Computed values

Within r2SCAN meta-GGA, orthorhombic CoVSi (Pnma, No. 62) is found to have a maximum local magnetic moment of 1.05 Bohr magnetons, a magnetic polarization J of 0.00 T and an energetic preference for ferromagnetism over the lowest-lying alternative ordering of -29 meV per magnetic atom. Within r2SCAN meta-GGA, LaNi5In (P63/mmc) (remark: the magnetic order is undecided) is found to have a maximum local magnetic moment of 0.51 Bohr magnetons, a magnetic polarization J of 0.16 T, an absolute value of the spin polarization at E_F of 38 % and an energetic preference for ferromagnetism over the lowest-lying alternative ordering of 1 meV per magnetic atom. Within r2SCAN meta-GGA, orthorhombic GdCa3Te4 (Pmmm, No. 47) (remark: the magnetic order is undecided) is found to have a maximum local magnetic moment of 7.21 Bohr magnetons, a magnetic polarization J of 0.00 T, an absolute value of the spin polarization at E_F of 0.00 % and an energetic preference for ferromagnetism over the lowest-lying alternative ordering of -4 meV per magnetic atom. Measurements on Fe10V2Tb (ThMn12 type, I4/mmm) find a saturation moment per atom of 0.609 μB (4.2 K). orthorhombic Fe10V2Tb (Immm, No. 71) was studied in r2SCAN meta-GGA (remark: 4f moments left out), where its maximum local magnetic moment equals 2.87 Bohr magnetons, its magnetic polarization J equals 1.32 T and its absolute value of the spin polarization at E_F equals 23 %. As measured, MnO2 (P42/mnm) has an ordered moment of 2.34 μB (rutile, for Mn, neutron scattering). beta-manganese dioxide was studied in r2SCAN meta-GGA, where its maximum local magnetic moment equals 2.39 Bohr magnetons, its magnetic polarization J equals 0.00 T and its energetic preference for ferromagnetism over the lowest-lying alternative ordering equals -59 meV per magnetic atom. Heusler SnTiFe2 was studied in r2SCAN meta-GGA, where its maximum local magnetic moment equals 2.19 Bohr magnetons, its magnetic polarization J equals 0.00 T and its absolute value of the spin polarization at E_F equals 0.00 %. Within r2SCAN meta-GGA, tetragonal Mn4Dy3SrSi4 (P4mm, No. 99) (remark: 4f moments left out) is found to have a maximum local magnetic moment of 3.58 Bohr magnetons, a magnetic polarization J of 0.00 T, an absolute value of the spin polarization at E_F of 0.00 % and an energetic preference for ferromagnetism over the lowest-lying alternative ordering of -175 meV per magnetic atom. cubic iron mononitride (F-43m, No. 216) was studied in r2SCAN meta-GGA, where its maximum local magnetic moment equals 3.18 Bohr magnetons, its magnetic polarization J equals 0.00 T and its energetic preference for ferromagnetism over the lowest-lying alternative ordering equals -275 meV per magnetic atom. Within r2SCAN meta-GGA, triclinic Mn13Ge2 (P-1, No. 2) is found to have a maximum local magnetic moment of 3.78 Bohr magnetons, a magnetic polarization J of 0.00 T, an absolute value of the spin polarization at E_F of 0.00 % and an energetic preference for ferromagnetism over the lowest-lying alternative ordering of -148 meV per magnetic atom. tetragonal NiZr4Ge (P4/mcc, No. 124) was studied in r2SCAN meta-GGA, where its maximum local magnetic moment equals 0.04 Bohr magnetons, its magnetic polarization J equals 0.03 T and its absolute value of the spin polarization at E_F equals 12 %. Within r2SCAN meta-GGA, Ba3TmRu2O9 (P63/mmc) (remark: 4f moments left out) is found to have a maximum local magnetic moment of 1.36 Bohr magnetons, a magnetic polarization J of 0.00 T and an energetic preference for ferromagnetism over the lowest-lying alternative ordering of -20 meV per magnetic atom. Co5SiB2 (I4/mcm) was studied in r2SCAN meta-GGA (remark: the magnetic order is undecided), where its maximum local magnetic moment equals 1.25 Bohr magnetons, its magnetic polarization J equals 0.86 T, its absolute value of the spin polarization at E_F equals 4 % and its energetic preference for ferromagnetism over the lowest-lying alternative ordering equals 1 meV per magnetic atom. CdMn2Cl6 (P-31m) was studied in r2SCAN+rVV10 (remark: the magnetic order is undecided), where its maximum local magnetic moment equals 4.46 Bohr magnetons, its magnetic polarization J equals 0.56 T and its energetic preference for ferromagnetism over the lowest-lying alternative ordering equals -1 meV per magnetic atom. rhombohedral CrMg2Y3S8 (R-3m, No. 166) was studied in r2SCAN meta-GGA, where its maximum local magnetic moment equals 2.86 Bohr magnetons, its magnetic polarization J equals 0.00 T and its energetic preference for ferromagnetism over the lowest-lying alternative ordering equals -3 meV per magnetic atom. Within r2SCAN meta-GGA, Gd5Ru2O12 (C2/m) is found to have a maximum local magnetic moment of 6.86 Bohr magnetons, a magnetic polarization J of 0.00 T and an energetic preference for ferromagnetism over the lowest-lying alternative ordering of -11 meV per magnetic atom. MnNiP (Pnma) was studied in r2SCAN meta-GGA, where its maximum local magnetic moment equals 3.44 Bohr magnetons, its magnetic polarization J equals 0.00 T, its absolute value of the spin polarization at E_F equals 0.00 % and its energetic preference for ferromagnetism over the lowest-lying alternative ordering equals -63 meV per magnetic atom. tetragonal AlCoLiF6 (P4_2nm, No. 102) was studied in r2SCAN+U (remark: the magnetic order is undecided), where its maximum local magnetic moment equals 2.65 Bohr magnetons, its magnetic polarization J equals 0.00 T and its energetic preference for ferromagnetism over the lowest-lying alternative ordering equals 0.0 meV per magnetic atom. Within r2SCAN meta-GGA, tetragonal IrFe4 (I4/m, No. 87) is found to have a maximum local magnetic moment of 2.94 Bohr magnetons, a magnetic polarization J of 2.25 T, an absolute value of the spin polarization at E_F of 18 % and an energetic preference for ferromagnetism over the lowest-lying alternative ordering of 115 meV per magnetic atom. CdNi2TeO6 (R3) was studied in r2SCAN+U, where its maximum local magnetic moment equals 1.69 Bohr magnetons, its magnetic polarization J equals 0.00 T and its energetic preference for ferromagnetism over the lowest-lying alternative ordering equals -29 meV per magnetic atom. Within r2SCAN meta-GGA, orthorhombic CrAlCa2O5 (Ima2, No. 46) is found to have a maximum local magnetic moment of 2.31 Bohr magnetons, a magnetic polarization J of 0.00 T and an energetic preference for ferromagnetism over the lowest-lying alternative ordering of -103 meV per magnetic atom. monoclinic Cu2KH3P2O8F2 (C2/m, No. 12) was studied in r2SCAN+U (remark: the magnetic order is undecided), where its maximum local magnetic moment equals 0.77 Bohr magnetons, its magnetic polarization J equals 0.00 T and its energetic preference for ferromagnetism over the lowest-lying alternative ordering equals 0.0 meV per magnetic atom. Within r2SCAN meta-GGA, orthorhombic CoY3O6 (Cmc2_1, No. 36) (remark: the magnetic order is undecided) is found to have a maximum local magnetic moment of 2.72 Bohr magnetons, a magnetic polarization J of 0.35 T and an energetic preference for ferromagnetism over the lowest-lying alternative ordering of 1 meV per magnetic atom. Within r2SCAN meta-GGA, orthorhombic FeAg2GeS4 (Pmn2_1, No. 31) is found to have a maximum local magnetic moment of 3.25 Bohr magnetons, a magnetic polarization J of 0.00 T and an energetic preference for ferromagnetism over the lowest-lying alternative ordering of -5 meV per magnetic atom. Experimentally, BiFeO3 (R3c) has an ordered moment of 3.8 μB (for Fe, approximate). Experimentally, BiFeO3 (rhombohedral R3c) has a saturation magnetisation of 0.0149 T (film, 298 K, weak ferromagnetism, maximum field 30 kOe, substrate contribution subtracted, magnetic hysteresis loop). rhombohedral BiFeO3 (R3c) was studied in r2SCAN+U+rVV10, where its maximum local magnetic moment equals 3.89 Bohr magnetons, its magnetic polarization J equals 0.00 T and its energetic preference for ferromagnetism over the lowest-lying alternative ordering equals -218 meV per magnetic atom. triclinic V3Ti2Li3O10 (P-1, No. 2) was studied in r2SCAN+U, where its maximum local magnetic moment equals 1.50 Bohr magnetons, its magnetic polarization J equals 0.00 T and its energetic preference for ferromagnetism over the lowest-lying alternative ordering equals -26 meV per magnetic atom. Within r2SCAN+U, gillespite-type CrCaSi4O10 (remark: the magnetic order is undecided) is found to have a maximum local magnetic moment of 3.02 Bohr magnetons, a magnetic polarization J of 0.00 T and an energetic preference for ferromagnetism over the lowest-lying alternative ordering of 0.0 meV per magnetic atom. In experiments on Co4TbB (P6/mmm), the ordered moment is 7.3 μB (for Tb, neutron scattering) and the saturation moment per atom is 0.862 μB (CeCo4B type, 4.2 K). Within r2SCAN meta-GGA, hexagonal Co4TbB (P6/mmm, No. 191) (remark: 4f moments left out; the magnetic order is undecided) is found to have a maximum local magnetic moment of 1.91 Bohr magnetons, a magnetic polarization J of 0.70 T and an absolute value of the spin polarization at E_F of 28 %. Within r2SCAN meta-GGA, orthorhombic CrV5 (Cmmm, No. 65) is found to have a maximum local magnetic moment of 1.15 Bohr magnetons, a magnetic polarization J of 0.18 T, an absolute value of the spin polarization at E_F of 3 % and an energetic preference for ferromagnetism over the lowest-lying alternative ordering of -14 meV per magnetic atom. Within revTPSS, tetragonal Ga2Co5Fe (P4/mmm, No. 123) is found to have a maximum local magnetic moment of 2.76 Bohr magnetons, a magnetic polarization J of 1.21 T, an absolute value of the spin polarization at E_F of 39 % and an energetic preference for ferromagnetism over the lowest-lying alternative ordering of 81 meV per magnetic atom. rhombohedral NiPbF6 (R-3, No. 148) was studied in r2SCAN meta-GGA, where its maximum local magnetic moment equals 1.70 Bohr magnetons, its magnetic polarization J equals 0.00 T and its energetic preference for ferromagnetism over the lowest-lying alternative ordering equals -5 meV per magnetic atom. triclinic Nb2Cu2O7 (P-1, No. 2) was studied in r2SCAN+U (remark: the magnetic order is undecided), where its maximum local magnetic moment equals 0.71 Bohr magnetons, its magnetic polarization J equals 0.00 T and its energetic preference for ferromagnetism over the lowest-lying alternative ordering equals -3 meV per magnetic atom. Within r2SCAN meta-GGA, monoclinic Co2Fe8Ge (C2/m, No. 12) is found to have a maximum local magnetic moment of 2.86 Bohr magnetons, a magnetic polarization J of 2.24 T, an absolute value of the spin polarization at E_F of 34 % and an energetic preference for ferromagnetism over the lowest-lying alternative ordering of 62 meV per magnetic atom.